Calculated properties

When a manganese dopant on a nickel site (Mn$_\text{Ni}$) (site 1 of 5) in GaNi$_{14}$Ta [P4/mmm] (1 in every 28 substituted) is calculated with r2SCAN, the lattice parameter a is 5.027 Å, the length of lattice vector c is 7.051 Å, the ⟨d⟩ from the doped site to its 12 NNs is 2.518 Å and the ΔV/V (per-atom volumes) is 0.727 %.

We ran r2SCAN on LaP$_2$Pt$_2$Sr [P-3m1] and found that its lattice parameter a is 4.174 Å, its length of lattice vector c is 8.595 Å, its crystal density is 8.692 g/cm³, its mean nearest-neighbor separation is 2.680 Å and its shortest nearest-neighbor distance is 2.410 Å.

We ran r2SCAN on LuTi15Co16 [Fm-3m] and found that its lattice parameter a is 12.03 Å.

We ran r2SCAN on a tin dopant on an arsenic site (Sn$_\text{As}$) in AsNb$_3$Te$_3$ [P6$_3$/m] (1 in every 6 substituted) and found that its lattice parameter a is 10.52 Å, its length of lattice vector c is 3.618 Å, its ⟨d⟩ from the doped site to its 6 NNs is 2.823 Å and its ΔV/V (per-atom volumes) is 1.458 %.

We ran r2SCAN on FeZrF6 [Fm-3m] and found that its lattice parameter a is 8.109 Å. When it is measured, a = 8.086 Å (ordered ReO3 type, cubic, 298 K).

We ran r2SCAN on K$_2$Ni$_3$S$_4$ [Fddd] and found that its lattice parameter a is 5.717 Å, its length of lattice vector b is 10.01 Å, its length of lattice vector c is 26.12 Å, its crystal density is 3.401 g/cm³, its mean nearest-neighbor separation is 2.450 Å and its shortest nearest-neighbor distance is 2.193 Å. In experiments on it, a = 5.723, b = 10.04, c = 26.059 Å (single crystal, single-crystal diffraction, on the paper's own axes).

We ran r2SCAN on a chlorine dopant on an oxygen site (Cl$_\text{O}$) (site 1 of 3) in BaGaO$_5$Ta [C2/c] (1 in every 20 substituted) and found that its lattice parameter a is 7.110 Å, its length of lattice vector b is 9.480 Å, its length of lattice vector c is 7.995 Å, its ⟨d⟩ from the doped site to its 2 NNs is 2.559 Å and its ΔV/V (per-atom volumes) is 4.409 %.

When a ruthenium dopant on a gallium site (Ru$_\text{Ga}$) in hexagonal GaInO$_3$ [P6$_3$/mmc] (1 in every 6 substituted) is calculated with r2SCAN, the lattice parameter a is 3.350 Å, the length of lattice vector c is 12.05 Å, the ⟨d⟩ from the doped site to its 5 NNs is 2.035 Å and the ΔV/V (per-atom volumes) is 1.809 %.